* lithium aluminum disulfide (LiAlS2) (No. 122), gap: HSE06, wavelength: 589, thickness: 500: r2SCAN+rVV10 with independent particles and HSE06's gap, at long wavelengths static refractive index in the independent-particle approximation 2.04, long-wavelength birefringence in the independent-particle approximation 0.008
* Cs5Co2F12 (No. 160): r2SCAN+U density 4.34 g/cm^3, formation energy with respect to competing phases 14 meV per atom
* potassium nonachloroditungstate(III) (K3W2Cl9) (No. 155): r²SCAN maximum local magnetic moment 1.25 Bohr magnetons, magnetization 0.00 T, min(E_non-FM) − E_FM -131 meV per magnetic atom
* RaBa2(O2)3 (No. 139): r²SCAN density 6.43 g/cm^3, formation energy with respect to competing phases 6 meV per atom, cohesive energy per atom 4.55 eV per atom
* Au4Ti5N4 (No. 166): r²SCAN density 11.00 g/cm^3, formation energy with respect to competing phases 29 meV per atom, cohesive energy per atom 5.61 eV per atom, density of states at the Fermi energy 0.56 per eV per atom
* Cs2ZnCoO4 (Cmc21): r²SCAN maximum local magnetic moment 2.93 Bohr magnetons, magnetization 0.00 T, min(E_non-FM) − E_FM -20 meV per magnetic atom
* Gd2LuAu2 (P4/mbm): r²SCAN formation energy from the elements -0.72 eV per atom
* MnCu2Zn (Fm-3m): r²SCAN density of states at the Fermi energy 0.40 per eV per atom
* manganese(III) chloride (MnCl3) (No. 15): r2SCAN+U+rVV10 density 3.10 g/cm^3, formation energy with respect to competing phases 67 meV per atom, density of states at the Fermi energy 0.08 per eV per atom
* antifluorite dicalcium stannide, start: r²SCAN: G₀W₀@r2SCAN smallest direct energy gap from single-shot GW with r²SCAN orbitals and eigenvalues 1.53 eV, energy of the minimum direct gap above E_g in r²SCAN-based G₀W₀ 0.22 eV [expt.: Ca2Sn (PbCl2 type, Pnma): band gap = 0.9 eV]
* RbRu2O5F (No. 109): r²SCAN cell volume per atom 14.6 A^3/atom
* Si3N4 (P2/m): r²SCAN cell volume per atom 11.2 A^3/atom [expt.: Si3N4 (P63/m): volume = 10.40 Å³/atom (295 K, diffraction)]